First-principles data

When Sc2InAlN4 (P4/mmm, #123) is calculated with DFT-PBEsol, the me* is 0.27 m_0.

We ran MACE-MPA-0 (machine-learned potential) on Fe2Co2Ni (R3m, #160) and found that its mean atomic volume is 11.5 Å3/atom.

We ran OFR2 on MgHg2Se3 (Imm2, #44) (remark: doubtful: it includes the strain energy of another functional's geometry) and found that its enthalpy of formation is -0.57 eV per atom.

We ran DFT-r2SCAN on Mo at the Sc position (Mo_Sc) in Sc4C3 (I-43d, #220) (1 out of 16) and found that its unit-cell edge length a is 7.176 Å, its average distance from the dopant site to its 3 nearest neighbors is 2.115 Å and its per-atom volume change ΔV/V0 is -1.783 %.

We ran DFT-HSE06 on a neutral Hg-on-In antisite (Hg_In) (next to 2 Hg and 4 Te) in In4HgTe3 (P2/c, #13) (32-atom simulation cell, with respect to the elemental phases) (remark: doubtful: it includes the strain energy of another functional's geometry) and found that its ΔEf is 0.25 eV.

We ran r2SCAN-L on a neutral B interstitial defect (B_i) in Ca3YAl8 (P3m1, #156) (cell size N_atoms = 36) and found that its electronic DOS in a window of about ±0.4 eV centered on the Fermi energy is 0.465 states/eV per atom.

When the (10-11) Zr2N2Se surface (P6_3/mmc, #194) (9.2-Å-thick slab) is calculated with HISS, the theoretical bandgap is 2.16 eV.

When K2HfF6 (P-62m, #189) is calculated with DFT-r2SCAN, the arithmetic mean of the Voigt and Reuss shear moduli is 30.45 GPa, the E_Hill is 78.60 GPa, the elastic stiffness c11 is 104.4 GPa, the elastic stiffness c12 is 48.44 GPa, the elastic stiffness c13 is 27.79 GPa and the elastic stiffness c33 is 148.1 GPa.

When W2NCl8 (P-1) is calculated with DFT (LDA), the electronic DOS in a window of about ±0.4 eV centered on the Fermi energy is 0.623 states/eV per atom.

When the (110) InAlS2 surface (C2/m, #12) (10.1-Å-thick slab) is calculated with DFT (LDA), the theoretical bandgap is 0.37 eV.

When Cu2In2Te3S (C2) is calculated with optPBE-vdW, the ΔH_mix relative to CuInS2 (I-42d) and CuInTe2 (I-42d) is 17.63 meV/atom.

When the (010) Mg2Au3Cu surface (Cmmm, #65) (6.7-Å-thick slab) is calculated with DFT-PBEsol, the work function is 4.37 eV.

We ran optB88-vdW on a neutral native Y interstitial (Y_i) in Y8CN3 (R-3m, #166) (cell size N_atoms = 48) and found that its electronic DOS in a window of about ±0.4 eV centered on the Fermi energy is 0.731 states/eV per atom.

We ran HSE12 on V6RhNi (Pm-3, #200) and found that its electronic DOS in a window of about ±0.4 eV centered on the Fermi energy is 0.618 states/eV per atom.

We ran LAK on the (110) BeO surface (F-43m, #216) (8.1-Å-thick slab) and found that its theoretical lowest direct band-gap energy E_dir is 6.450 eV. Experiment gives bulk BeO (wurtzite, P63mc) a band gap of 10.6 eV.

When the (100) CaTi2WO8 surface (C2/m, #12) (7.0-Å-thick slab) is calculated with HISS, the electron affinity (EA) is 3.90 eV.

When HfRhAs (Pnma) is calculated with DFT-PBEsol, the enthalpy of formation is -1.03 eV per atom.

We ran HISS on the (100) ScRhCuSi2 surface (I-4m2, #119) (7.7-Å-thick slab) and found that its theoretical bandgap is 0.00 eV.

We ran rVV10 on W3VS7Se (P3m1, #156) and found that its electronic DOS in a window of about ±0.4 eV centered on the Fermi energy is 0.166 states/eV per atom, its spin polarization P close to the Fermi level is -32.03 % and its maximum atom-resolved spin moment is 0.757 Bohr magnetons.

We ran DFT-r2SCAN on the (10-10) surface of ZrCoGa (P-62m) (7.9 Å film) and found that its mean nearest-neighbor separation is 2.452 Å, its slab thickness between the outermost nuclei is 6.253 Å and its min. internuclear distance is 2.397 Å.

When a neutral vacancy on the Te sublattice (V_Te) in Cs2Mn3Te4 (Ibam, #72) (cell size N_atoms = 36) is calculated with DFT-PBEsol (remark: not the ground state; doubtful: it relaxed to a cell whose proportions differ from the given one's by over 8%), the total spin magnetic moment of the cell is 58 Bohr magnetons and the maximum atom-resolved spin moment is 4.363 Bohr magnetons.

When the (100) Ca2MgSe3 surface (Immm, #71) (8.1-Å-thick slab) is calculated with DFT-PBEsol, the ionization energy is 4.64 eV.

When Bi at the In position (Bi_In) in Hf3InN2 (P6_3/mmc, #194) (1 out of 6) is calculated with DFT-PBEsol, the electronic DOS in a window of about ±0.4 eV centered on the Fermi energy is 0.358 states/eV per atom.

When the (110) LiScPdGe surface (F-43m, #216) (6.6-Å-thick slab) is calculated with DFT-r2SCAN, the specific surface energy is 1.20 J m-2.

When the (11-20) surface of Pt2NiCuAl6 (P3m1) (8.3 Å film) is calculated with DFT-r2SCAN, the work function is 4.83 eV.

We ran DFT (LDA) on the (110) ScIrCoGa surface (F-43m, #216) (12.9-Å-thick slab) and found that its work function is 4.23 eV.

We ran DFT-r2SCAN on Ti2PdN (R-3m) and found that its unit-cell edge length a is 2.957 Å and its lattice parameter c is 20.11 Å.

We ran DFT-PBEsol on Si at the As position (Si_As) (site 1 of 2) in CaAsSe3 (P1, #1) (1 out of 6) and found that its total spin magnetic moment of the cell is 1 Bohr magnetons and its maximum atom-resolved spin moment is 0.199 Bohr magnetons.

When the (11-20) α-Ga2O3 surface (R-3c, #167) (5.0-Å-thick slab) is calculated with HISS, the theoretical bandgap is 4.23 eV. When bulk Ga2O3 (α, corundum, R-3c) is measured, the band gap is 5.1 eV.

We ran r2SCAN+rVV10 on the (100) surface of Fr2AgAuCl6 (I4/mmm) (7.2 Å film) and found that its ionization energy is 6.62 eV.

When TaIr3 (R-3m) is calculated with SevenNet-0 (machine-learned potential), the arithmetic mean of the Voigt and Reuss shear moduli is 52.42 GPa, the E_Hill is 149.1 GPa, the elastic stiffness c11 is 407.9 GPa, the elastic stiffness c12 is 279.9 GPa, the elastic stiffness c13 is 285.6 GPa and the elastic stiffness c33 is 362.7 GPa.

When Pb at the In position (Pb_In) (next to 3 As and 1 Sb) in In3GaAsSb3 (R3m, #160) (1 out of 12) is calculated with vdW-DF3-opt2, the energy of substitution is 0.79 eV.